Formula	Symmetry	Case	Method	Remark	Result	expt.
Co2Ni2SiGe	P-6m2	-	r2SCAN	doubtful: it includes the strain energy of another functional's geometry	enthalpy of formation -0.23 eV atom⁻¹	-
MgZn3S2Se2	Amm2	-	revPBE	doubtful: it includes the strain energy of another functional's geometry	enthalpy of formation -0.84 eV atom⁻¹	-
LiAg7	Fm-3m	-	PBEsol	-	ν (Hill average) 0.340; longitudinal sound velocity vl (polycrystalline) 3.953 km/s; transverse acoustic velocity vT in polycrystalline form 1.947 km/s; Debye temperature (elastic) 256.4 K	-
LaSbAl2O6	I-42m	-	r2SCAN	-	mass per unit volume 6.405 g cm⁻³; ⟨dNN⟩ 2.009 Å; lattice parameter along the a axis 5.294 Å; lattice parameter c 7.596 Å; mean distance between the antimony site and the 12 closest atoms 2.665 Å	-
CaCdZnS3	P3m1	-	PBE	without LO-TO splitting	ω_max(Γ) 328 cm^-1	-
LaScAl2N4	R-3m	-	PET-OMat-S (machine-learned potential)	-	compression modulus 173 GPa	-
rock-salt HfN	Fm-3m	-	PBEsol	-	density of electronic states g(E) within roughly 0.2 eV on either side of the Fermi level 0.300 states/eV per atom; average electron speed at the Fermi level 11.03 10⁵ m/s; Voigt–Reuss–Hill shear modulus 167.9 GPa; Young's modulus (Voigt–Reuss–Hill average) 422.8 GPa; elastic stiffness coefficient c11 646.5 GPa; elastic stiffness coefficient c12 114.9 GPa	shear modulus 174 GPa (rock salt), Young's modulus 420 GPa (ceramic, 298 K, stoichiometric, porosity unknown), C11 679 GPa (rock salt), C12 119 GPa (295 K, neutron scattering)
ZrN	P63/mmc	-	r2SCAN	without LO-TO splitting	ω_max(Γ) 623 cm^-1	-
SiGe	Pmma	-1.6% uniaxial strain along [001]	Tersoff (force field)	-	strain energy per atom 1.780 meV/atom; tension-positive uniaxial stress -1.661 GPa	-
AuCuSn2	Pmma	-	PBE	-	volume per atom 22.0 A^3/atom	-
As2Se3	C2/m	+2% biaxial strain in the (100) plane, other dimensions held	PBE+D3(BJ)	-	⟨dNN⟩ 2.533 Å; shortest Se–neighbor distance in the first coordination shell 2.451 Å; longest Se–neighbour distance in the first coordination sphere 3.050 Å	-
Mg3ZnF8	Pmmm	-	LDA	doubtful	harmonic average of the effective mass of holes over crystal directions 2.104 m_e	-
CdSe	P63mc	on the lattice of CdS	PBEsol	-	calculated bandgap 0.81 eV	unstrained CdSe (P63mc): band gap 1.7 eV (bulk)
Ti2NP	R-3m	-	RPBE	-	volume per atom 12.6 A^3/atom	-
C40 CrSi2	P6222	at 3 GPa	HSE06	-	calculated direct gap Eg,dir 1.489 eV	CrSi2 (P6222) at ambient pressure: smallest direct gap 0.67 eV (optical absorption)
WSSe	R3m	+0.75% biaxial strain in the (0001) plane	GFN1-xTB (tight binding)	-	lowest ω_opt(Γ) (< 0 if imaginary) 212.6 cm^-1	-
BaSr2Sb2	Cmc21	-	PBEsol	-	enthalpy of formation -1.00 eV atom⁻¹	-
HfTi3O8	P-4m2	+1% biaxial strain in the (100) plane, other dimensions held	GFN1-xTB (tight binding)	-	strain energy per atom 1.151 meV/atom; average in-plane stress (tensile positive) 1.695 GPa	-
W4Se3Te5	Pm	-	rev-vdW-DF2	-	density of electronic states g(E) within roughly 0.4 eV on either side of the Fermi level 0.264 states/eV per atom	-
TaNiH	Amm2	-	PBEsol	-	mass per unit volume 13.40 g cm⁻³; ⟨dNN⟩ 1.828 Å; lattice parameter along the a axis 4.164 Å; b lattice parameter 3.558 Å; lattice parameter c 4.027 Å; mean distance between the nickel site and the 3 closest atoms 1.769 Å	-
HfZr2O6	P-3m1	at 4 GPa	GW (G0W0@PBE)	-	calculated bandgap 4.90 eV	-
BiCoO3	R3c	-1% biaxial strain in the (0001) plane	PBEsol	-	lattice parameter along the a axis 5.352 Å; lattice parameter c 13.01 Å; mass per unit volume 9.754 g cm⁻³; ⟨dNN⟩ 1.996 Å; shortest Co–neighbor distance in the first coordination shell 1.908 Å; longest Co–neighbour distance in the first coordination sphere 1.948 Å	-
ZrWN2	R-3m	-	SCAN	-	density of electronic states g(E) within roughly 0.2 eV on either side of the Fermi level 0.440 states/eV per atom; average electron speed at the Fermi level 6.246 10⁵ m/s	-
Na3LiV2O7	C2221	-	PBE+U	-	enthalpy of formation -2.36 eV atom⁻¹	-
ZrSi5C3Ge3	P3m1	-	SevenNet-0 (machine-learned potential)	-	enthalpy of formation 0.09 eV atom⁻¹	-
WMoS4	P-6m2	+3% biaxial strain in the (0001) plane	LDA	-	harmonic average of the effective mass of holes over crystal directions 0.567 m_e	-
Al2PAs	R3m	+2.4% biaxial strain in the (0001) plane	r2SCAN	-	volume per atom 22.5 A^3/atom	-
PHF2	P212121	-0.75% biaxial strain in the (001) plane	r2SCAN+D3(BJ)	-	longest F–neighbour distance in the first coordination sphere 1.612 Å; perpendicular strain ε⊥ along the (001) normal 0.255 %	-
Re2MoO9	Cmmm	-	revTPSS	doubtful: it includes the strain energy of another functional's geometry	enthalpy of formation -1.51 eV atom⁻¹	-
HgS	P63mc	-	PBE	without LO-TO splitting	ω_max(Γ) 265 cm^-1	HgS (cinnabar, P3121): highest zone-centre phonon 347.6 cm⁻¹ (powder, Raman spectroscopy)
2H-WTe2	P63/mmc	-	rev-vdW-DF2	without LO-TO splitting	ω_max(Γ) 235 cm^-1	-
Zr2HfTiO8	Immm	-	PBEsol	-	calculated direct gap Eg,dir 2.623 eV	-